{"formula": "Sn2MgO5", "sg": "Cmcm", "xc": "r²SCAN", "mean atomic volume [A^3/atom]": 13.0}
{"formula": "CaSr2As2", "sg": "Ibam", "xc": "r2SCAN+rVV10", "mean atomic volume [A^3/atom]": 31.8}
{"formula": "HoIrSi3", "sg": "I4mm", "xc": "r²SCAN", "mean atomic volume [A^3/atom]": 16.9}
{"formula": "Cr6O11", "sg": "P-1", "xc": "r2SCAN+U", "mean atomic volume [A^3/atom]": 9.6}
{"formula": "In2Zn3Te6", "sg": "R3", "xc": "r²SCAN", "mean atomic volume [A^3/atom]": 32.3}
{"formula": "Ba3InO", "sg": "Imma", "xc": "r²SCAN", "mean atomic volume [A^3/atom]": 33.4}
{"formula": "Cu2NaTe2", "sg": "P-3m1", "xc": "LDA", "mean atomic volume [A^3/atom]": 21.9}
{"formula": "Sn4Pt", "sg": "Ccce", "measured": "volume 23.39 Å³/atom (diffraction)", "xc": "r2SCAN+rVV10", "mean atomic volume [A^3/atom]": 23.5}
{"formula": "Sn2In2Sr", "sg": "P-3m1", "xc": "r2SCAN+rVV10", "mean atomic volume [A^3/atom]": 31.1}
{"formula": "Pd3Ca2O8", "sg": "C2/m", "xc": "r²SCAN", "mean atomic volume [A^3/atom]": 12.7}
{"formula": "Ba2CuO2I", "sg": "P21/m", "measured": "volume 28.10 Å³/atom (diffraction)", "xc": "HSE", "mean atomic volume [A^3/atom]": 28.7}
{"formula": "PtCoNd2O6", "sg": "P21/c", "xc": "r2SCAN+U", "mean atomic volume [A^3/atom]": 12.3}
{"formula": "YEuSi4N7", "sg": "P63mc", "xc": "r²SCAN", "mean atomic volume [A^3/atom]": 11.8}
{"formula": "Ca2InTaO6", "sg": "P21/c", "xc": "GGA-PBEsol", "mean atomic volume [A^3/atom]": 12.4}
{"formula": "Sc7In3", "sg": "Immm", "xc": "r²SCAN", "mean atomic volume [A^3/atom]": 23.2}
{"formula": "ZrNi4Ge2", "sg": "P42/mnm", "xc": "r²SCAN", "mean atomic volume [A^3/atom]": 13.2}
{"formula": "NbCu2LaBa2O8", "sg": "I4/mcm", "xc": "PBE0", "mean atomic volume [A^3/atom]": 13.5}
{"formula": "Ga2CoHf6", "sg": "P-62m", "xc": "r²SCAN", "mean atomic volume [A^3/atom]": 19.1}
{"formula": "Mo2PrSi2C", "sg": "P4/mmm", "measured": "volume 16.01 Å³/atom (295 K, diffraction)", "xc": "r²SCAN", "mean atomic volume [A^3/atom]": 16.2}
{"formula": "Zr2Se", "sg": "Pnnm", "measured": "volume 19.91 Å³/atom (diffraction)", "xc": "r²SCAN", "mean atomic volume [A^3/atom]": 20.3}
{"formula": "rock-salt LuS", "sg": "Fm-3m", "measured": "volume 18.85 Å³/atom (diffraction)", "xc": "r²SCAN", "mean atomic volume [A^3/atom]": 19.3}
{"formula": "InZn2PN4", "sg": "I-4", "xc": "r2SCAN+rVV10", "mean atomic volume [A^3/atom]": 11.5}
{"formula": "Cu2LaSb2", "sg": "Cmcm", "xc": "r2SCAN+rVV10", "mean atomic volume [A^3/atom]": 22.1}
{"formula": "SrHfGeO5", "sg": "C2/c", "xc": "r2SCAN+rVV10", "mean atomic volume [A^3/atom]": 13.8}
{"formula": "Li2SiO3", "sg": "Cmc21", "measured": "volume 9.83 Å³/atom (298 K, diffraction)", "xc": "PBE0", "mean atomic volume [A^3/atom]": 9.8}
{"formula": "Rh2Ca5", "sg": "C2/c", "xc": "r²SCAN", "mean atomic volume [A^3/atom]": 28.1}
{"formula": "Li3SbO4", "sg": "P2/c", "measured": "volume 9.49 Å³/atom (293 K, diffraction)", "xc": "r2SCANh", "mean atomic volume [A^3/atom]": 9.3}
{"formula": "FeYSi", "sg": "P4/nmm", "xc": "r²SCAN", "mean atomic volume [A^3/atom]": 18.4}
{"formula": "Sc2SeS2", "sg": "Immm", "xc": "r²SCAN", "mean atomic volume [A^3/atom]": 22.9}
{"formula": "Ni2Ba2I", "sg": "P-6m2", "xc": "r²SCAN", "mean atomic volume [A^3/atom]": 30.4}
{"formula": "Mo3Nb4Ti", "sg": "R-3m", "xc": "GGA-PBEsol", "mean atomic volume [A^3/atom]": 16.4}
{"formula": "PtZrSi", "sg": "Pnma", "measured": "volume 16.17 Å³/atom (295 K, diffraction)", "xc": "r²SCAN", "mean atomic volume [A^3/atom]": 16.4}